DFT results

Q: What does r²SCAN+U give for gamma-trilithium vanadate?
A: The formation energy from the elements is -2.50 eV per atom.

Task: estimate the r2SCAN meta-GGA result for Sr2Si3O8 (space group P21).
Answer: formation energy from the elements -3.18 eV per atom

Q: What does HSE06+D3 give for BaBeTe2 (space group I-42d)?
A: The formation energy from the elements is -1.16 eV per atom.

Q: What does HSE06+D3 give for CaSnS2 (space group R-3m)?
A: The formation energy from the elements is -1.41 eV per atom.

Q: What does r2SCAN meta-GGA give for Na2Sc24Sb6N21 (space group C2/m)?
A: The formation energy from the elements is -1.84 eV per atom.

Q: What does r²SCAN+U give for Ba3CdFe4(SO4)8 (space group P1)?
A: The formation energy from the elements is -1.95 eV per atom.

Q: What does r2SCAN meta-GGA give for Zr16Co2As17 (space group R-3m)?
A: The formation energy from the elements is -1.23 eV per atom.

Q: What does r²SCAN+U give for NiTi11O24 (space group P2)?
A: The formation energy from the elements is -3.06 eV per atom.

Task: estimate the r2SCAN meta-GGA result for Er5Pd2Cu2 (space group I4/mmm).
Answer: formation energy from the elements -0.54 eV per atom

Q: What does r2SCAN meta-GGA give for Nb11VB23H (space group Cm)?
A: The formation energy from the elements is -0.72 eV per atom.

Q: What does HSE06 hybrid DFT give for Li4MgSb2 (space group R-3m)?
A: The formation energy from the elements is -0.67 eV per atom.

Q: What does r²SCAN+rVV10 give for LaO (lanthanum monoxide) (space group Cm)?
A: The formation energy from the elements is -3.08 eV per atom.

Task: estimate the r²SCAN+rVV10 result for ordered AgInSe1.5S0.5 (space group C2).
Answer: formation energy from the elements -0.51 eV per atom

Task: estimate the r²SCAN+rVV10 result for Ba(O2)2 (barium superoxide) (space group Immm).
Answer: formation energy from the elements -1.24 eV per atom

Q: What does r2SCAN meta-GGA give for CoNiZn (space group P-3m1)?
A: The formation energy from the elements is -0.02 eV per atom.

Q: What does r2SCAN meta-GGA give for W2Be3Si (space group P4332)?
A: The formation energy from the elements is -0.27 eV per atom.

Q: What does r²SCANh give for Zn8RhGe6AsO24 (space group P-1) (spin-unpolarized)?
A: The formation energy from the elements is -1.59 eV per atom.

Q: What does r²SCAN+rVV10 give for Be2V2O7 (space group P-1)?
A: The formation energy from the elements is -2.62 eV per atom.

Q: What does r²SCAN+rVV10 give for Ag3SF (space group C2/c)?
A: The formation energy from the elements is -0.56 eV per atom.

Task: estimate the r2SCAN meta-GGA result for Ta5N6 (space group P63/mcm).
Answer: formation energy from the elements -1.31 eV per atom

Task: estimate the r²SCAN+rVV10 result for ZnAs2O4 (space group Pnma).
Answer: formation energy from the elements -1.39 eV per atom

Task: estimate the r2SCAN meta-GGA result for YRh2 (space group P63/mmc).
Answer: formation energy from the elements -0.74 eV per atom
In the lab, YRh2 (Fd-3m) shows a formation enthalpy of -0.678 eV per atom (by direct-synthesis calorimetry).

Q: What does r²SCAN+rVV10 give for CdSnAs2 (cadmium tin diarsenide) (space group P2/m)?
A: The formation energy from the elements is -0.11 eV per atom.
Experiment gives CdSnAs2 (I-42d) a formation enthalpy of -60.7 kJ/mol.

Task: estimate the r2SCAN meta-GGA result for NaMg15Hf15VB64 (space group P6/mmm).
Answer: formation energy from the elements -0.57 eV per atom

Task: estimate the r2SCAN meta-GGA result for Mo7TcGe8Si8 (space group I4mm).
Answer: formation energy from the elements -0.27 eV per atom

Q: What does r²SCAN+rVV10 give for TlAlO2(OH)2 (space group Pc)?
A: The formation energy from the elements is -1.65 eV per atom.

Q: What does r2SCAN meta-GGA give for CsSc2Zr2N5 (space group R-3m)?
A: The formation energy from the elements is -1.71 eV per atom.

Q: What does r2SCAN meta-GGA give for MgP2 (space group P41212)?
A: The formation energy from the elements is -0.48 eV per atom.

Q: What does r²SCAN+U give for Fe2O3 (iron sesquioxide) (space group Cmc21)?
A: The formation energy from the elements is -1.56 eV per atom.
When Fe2O3 (R-3c) is measured, the formation enthalpy is -825.5 kJ/mol (298 K).

Q: What does r2SCAN meta-GGA give for zincblende cobalt mononitride?
A: The formation energy from the elements is 0.11 eV per atom.

Task: estimate the r2SCAN meta-GGA result for RbZr10O4N8 (space group P2/m).
Answer: formation energy from the elements -2.30 eV per atom

Q: What does r²SCAN+rVV10 give for RhBi2 (space group Pa-3)?
A: The formation energy from the elements is -0.12 eV per atom.